Computed values

compound & symmetry & case & theory & remark & result & expt. \\
\hline
Sn3Pb3SeS2Te3 & Cm & - & rVV10 & doubtful: the gap is so narrow that the bands may be inverted & average electron effective mass 0.13 mₑ & - \\
alpha-CsCl & - & - & GW (G₀W₀@LDA) & - & calculated direct band gap 7.455 eV & band gap = 8.2 eV \\
Zr2Mo5CrN8 & P2/m & - & WC & - & D(E) averaged from about 0.4 eV below to about 0.4 eV above EF 0.471 states/eV per atom & - \\
Co7Mn & No. 35 & - & PET-OMat-S (machine-learned potential) & without LO-TO splitting & highest Γ-point phonon frequency 273 1/cm & - \\
BaYPI2 & No. 187 & under an applied pressure of 6 GPa & r2SCAN+rVV10 & - & average volume per atom 37.0 Å³/atom & - \\
WGa3Sc3O12 & No. 146 & constrained to the In3Ga3WO12 lattice & HSE06 & - & calculated energy band gap 4.60 eV & - \\
RhMo & No. 166 & -1% equibiaxial strain in (0001) & PBEsol & - & average volume per atom 14.1 Å³/atom & - \\
In2Bi & P6/mmm & - & PBE & - & a-axis length 5.593 angstrom; length of lattice vector c 3.273 angstrom; crystallographic density Dx 8.216 g/cm^3; avg. NN distance rNN 3.244 angstrom & a = 5.5 Å (β) \\
zinc-blende GaN & - & - & rSCAN & - & average volume per atom 11.7 Å³/atom & GaN (P63mc): volume = 11.52 Å³/atom (diffraction) \\
CdMnTi2O6 & R3 & +0.75% biaxial strain in the (0001) plane & LDA+U & - & calculated energy band gap 2.44 eV & - \\
1T-TiSe2 & No. 164 & -2% equibiaxial strain in (0001) & r2SCAN+D3(BJ) & without LO-TO splitting & highest Γ-point phonon frequency 322 1/cm & - \\
Zr2Mo2C3Si & P63mc & -3% uniaxial strain along [0001] & PBEsol & - & D(E) averaged from about 0.4 eV below to about 0.4 eV above EF 0.355 states/eV per atom; strain energy 10.30 meV atom⁻¹; σ_uniaxial (tensile > 0) -8.428 GPa & - \\
Zr2Hf2CN3 & No. 160 & uniaxially strained by +2% along [0001] & PET-OMat-S (machine-learned potential) & - & strain energy 4.692 meV atom⁻¹; σ_uniaxial (tensile > 0) 6.270 GPa & - \\
Mg4SSeTe2 & No. 6 & under an applied pressure of 1.5 GPa & HSE06@PBE & - & calculated direct band gap 2.753 eV & - \\
cubic GeTe & - & - & r2SCAN & - & polycrystalline Poisson's ratio ν (Hill average) 0.162; aggregate compressional wave velocity VP 4.253 km/s; transverse sound velocity vt of the polycrystalline aggregate 2.700 km/s; Debye characteristic temperature from elastic data 296.2 K & GeTe (R3m): Poisson's ratio = 0.27 (resonant ultrasound spectroscopy at room temperature), longitudinal speed of sound = 3.3 km/s (polycrystal, resonant ultrasound spectroscopy), transverse speed of sound = 1.8 km/s (polycrystal, resonant ultrasound spectroscopy); GeTe (trigonal, distorted NaCl, R3m): Debye temperature = 205 K (calorimetric, three-dimensional Debye fit, 50 K to room temperature) \\
CrTiCa2O6 & No. 123 & - & PW91 & doubtful: it includes the strain energy of another functional's geometry & E_form -2.82 eV/atom & - \\